First-principles data

Calculations on ruthenium monoaluminide in R3̄m with r2SCAN yield a calculated energy gap of 0.00 eV. Measurements on RuAl (Pm-3m) find a band gap of 0 eV (metallic, no gap). Calculations on GeSi3O8 in C2/m with r2SCAN yield a harmonic average of the effective mass of holes over crystal directions of 1.276 mₑ. With r2SCAN, we obtain for Y₃In₂Al₂GaN₈ in Cm an atomic volume of 12.2 Å³/atom. Calculations on GaAlSb2 in C2/m with r2SCAN (remark: doubtful: the k-mesh, or the interpolation on it, may be too coarse) yield an electronic DOS in a window of about ±0.2 eV centered on the Fermi energy of 0.324 states/eV per atom and an average band velocity magnitude at E_F of 10.30 10⁵ m/s.